DFT results

## InN$_{2}$Sc (#8)
DFT-PBEsol results
volume per atom: 11.9 Å³/atom

## KAuF4 (I4/mcm)
HSE06@PBE results
calculated band gap: 4.45 eV

## zinc metasilicate (#155)
HSE06@PBE results
calculated minimum direct energy gap: 5.378 eV

## SSeW (#156), +2.4% biaxial strain in the (0001) plane
SevenNet-0+D3(BJ) (machine-learned potential) results
volume per atom: 19.4 Å³/atom

## Pt4SiGe3 (Pm)
DFT-PBE results
remark: doubtful: it includes the strain energy of another functional's geometry
E$_{f}$: -0.50 eV per atom

## TiSSe (P-6m2), on the lattice of MoSSe
optB88-vdW results
D(E) averaged from about 0.2 eV below to about 0.2 eV above E$_{F}$: 0.341 states/eV per atom

## YHfFe2Co2 (Imm2)
DFT-PBE results
D(E) averaged from about 0.2 eV below to about 0.2 eV above E$_{F}$: 0.896 states/eV per atom
spin polarization near the Fermi level: -39.35 %
maximum local spin moment: 2.044 μ_B

## AlSb (F-43m)
WC results
volume per atom: 29.2 Å³/atom
lab value: volume 28.86 Å³/atom (diffraction)